Within rVV10, the point defect P_Se (site 5 of 5) in Zr4SnSe5Te5 (space group P3m1) (1-in-20 replacement) is found to have a density of states within about 0.4 eV of the Fermi level of 0.327 states/eV per atom. Within r2SCAN-L, Y substituting for Sr in SrCa7 (space group Fm-3m) (1 in 4) is found to have a density of states within about 0.4 eV of the Fermi level of 1.220 states/eV per atom. Within WC, the neutral point defect V_Au in intermetallic AuCu3 (space group I4/mmm) (32 atoms/cell) is found to have a density of states within about 0.4 eV of the Fermi level of 0.311 states/eV per atom. The neutral point defect V_Ru (site 1 of 3) in titanium ruthenium silicide Ti4Ru5Si (space group P4/mmm) (40 atoms/cell) was studied in BEEF-vdW, where its density of states within about 0.4 eV of the Fermi level equals 0.363 states/eV per atom. intermetallic Co2Pt2Ni3 (space group R3m) was studied in r²SCAN, where its density of states within about 0.4 eV of the Fermi level equals 1.002 states/eV per atom, its spin polarisation near the Fermi level equals -70.22 % and its largest spin moment on one atom equals 2.019 μB. Within AM05, Re substituting for Hf (12-fold site) in Hf5Te4 (space group I4/m) (1 in 15) is found to have a density of states within about 0.4 eV of the Fermi level of 0.586 states/eV per atom. Within r2SCAN+SOC, the point defect Sn_Ti (site 4 of 4) in hafnium titanium niobium nitride HfTi4NbN6 (space group Pm) (1-in-8 replacement) is found to have a density of states within about 0.4 eV of the Fermi level of 0.391 states/eV per atom. intermetallic MgSc2Hf (space group R-3m) was studied in TM, where its density of states within about 0.4 eV of the Fermi level equals 1.208 states/eV per atom. Within WC, Sc2ZnN (space group Cmcm) is found to have a density of states within about 0.4 eV of the Fermi level of 0.515 states/eV per atom. Within PBEsol, O substituting for N (site 1 of 2) in Mg3WN3 (space group Cmcm) (16.7% O) is found to have a density of states within about 0.4 eV of the Fermi level of 0.311 states/eV per atom. The point defect Na_Ca in CaIrInGa2Al (space group Pmma) (1-in-4 replacement) was studied in r2SCAN+rVV10, where its density of states within about 0.4 eV of the Fermi level equals 0.275 states/eV per atom. intermetallic LaAuIn5 (space group P4/mmm) was studied in r2SCAN+rVV10, where its density of states within about 0.4 eV of the Fermi level equals 0.410 states/eV per atom. Within BEEF-vdW, ZrTa5Ir2 (space group P-4m2) is found to have a density of states within about 0.4 eV of the Fermi level of 0.580 states/eV per atom and an energy of mixing from Zr3Ir and Ta3Ir in the Pm-3n structure of 19.11 meV/atom. Pb substituting for Al (next to 7 Al, 3 Ir and 1 Ti) in TiIr2Al8 (space group Immm) (2.5% Pb) was studied in BEEF-vdW (remark: doubtful: the average over energy may be far from the value at the Fermi level itself, and can even change the other way), where its density of states within about 0.4 eV of the Fermi level equals 0.335 states/eV per atom. Within PBEsol, the point defect In_Co in dicobalt boride (space group I4/mcm) (1-in-16 replacement) is found to have a density of states within about 0.4 eV of the Fermi level of 0.979 states/eV per atom, a spin polarisation near the Fermi level of -42.66 %, a net spin moment of the cell of 12.32 μB and a largest spin moment on one atom of 1.282 μB. As measured, CoFe0.5Al0.5 (Pm-3m) has an ordered moment of 2.68 μB (film, 10 nm, for Fe, 300 K, XMCD sum rules). L21 Co2FeAl was studied in AM05, where its density of states within about 0.4 eV of the Fermi level equals 0.512 states/eV per atom, its spin polarisation near the Fermi level equals -13.72 % and its largest spin moment on one atom equals 2.727 μB. Within AM05, the point defect As_Sn (site 2 of 2) in ordered Sn0.25Si0.75 (space group P3m1) (1-in-8 replacement) is found to have a density of states within about 0.4 eV of the Fermi level of 0.167 states/eV per atom. Within HSEsol, the point defect Cu_Ru in intermetallic Ru3Pt (space group P6_3/mmc) (1-in-18 replacement) is found to have a density of states within about 0.4 eV of the Fermi level of 0.747 states/eV per atom. Within vdW-DF-C09, Y substituting for La (15-fold site) in La4Pd2Sn5 (space group C2/m) (1 in 12) is found to have a density of states within about 0.4 eV of the Fermi level of 0.539 states/eV per atom. A neutral Au-on-Ag antisite (site 3 of 7) in Au3Ag7In2 (space group P3m1) (48-atom cell) was studied in PBEsol, where its density of states within about 0.4 eV of the Fermi level equals 0.322 states/eV per atom. Within PBEsol, Al substituting for Rh in L12 TaRh3 (space group Pm-3m) (16.7% Al) is found to have a density of states within about 0.4 eV of the Fermi level of 0.527 states/eV per atom. Within r2SCAN+rVV10+SOC, the point defect Te_Bi in intermetallic Ba5Bi3 (space group P6_3/mcm) (1-in-12 replacement) is found to have a density of states within about 0.4 eV of the Fermi level of 0.440 states/eV per atom. The point defect Y_Ti in B11 TiAg (space group P4/nmm) (1-in-16 replacement) was studied in TPSS, where its density of states within about 0.4 eV of the Fermi level equals 0.596 states/eV per atom. Within HSEsol, Cd substituting for Al in Cu2ZnAlSe4 (space group I-42m) (1 in 4) is found to have a density of states within about 0.4 eV of the Fermi level of 0.401 states/eV per atom. The neutral point defect V_Zn (site 2 of 2) in intermetallic Ti12AgZn3 (space group P4/mmm) (32 atoms/cell) was studied in LDA, where its density of states within about 0.4 eV of the Fermi level equals 1.449 states/eV per atom. Within LDA, a neutral V vacancy in NbVF6 (space group Fm-3m) (32-atom cell) (remark: not the ground state) is found to have a density of states within about 0.4 eV of the Fermi level of 0.398 states/eV per atom, a spin polarisation near the Fermi level of -30.26 %, a net spin moment of the cell of 7.001 μB and a largest spin moment on one atom of 2.401 μB. intermetallic Zr3In2Al (space group P4/mmm) was studied in TASK, where its density of states within about 0.4 eV of the Fermi level equals 0.545 states/eV per atom. Within HSE06, Ni4GeSi3 (space group Cmc21) is found to have a density of states within about 0.4 eV of the Fermi level of 0.200 states/eV per atom. The point defect Fe_Pt (site 2 of 5) in intermetallic CrPt12Pd3 (space group P4/mmm) (x_Fe = 8.33%) was studied in SCAN+rVV10, where its density of states within about 0.4 eV of the Fermi level equals 0.988 states/eV per atom, its spin polarisation near the Fermi level equals 9.29 %, its net spin moment of the cell equals 9.206 μB and its largest spin moment on one atom equals 3.543 μB. Within PBEsol, Y substituting for Sr (9-fold site) in Sr2CuFeO3S (space group P4/nmm) (12.5% Y) is found to have a density of states within about 0.4 eV of the Fermi level of 0.318 states/eV per atom, a spin polarisation near the Fermi level of -66.01 %, a net spin moment of the cell of 14.99 μB and a largest spin moment on one atom of 3.320 μB. The neutral point defect V_Hf (3-fold site) in Hf3C2Sb (space group P6_3/mmc) (48 atoms/cell) was studied in TASK, where its density of states within about 0.4 eV of the Fermi level equals 0.301 states/eV per atom. Within BLYP, the neutral point defect O_i in intermetallic Sr4CaAl9 (space group R-3m) (28 atoms/cell) is found to have a density of states within about 0.4 eV of the Fermi level of 0.415 states/eV per atom.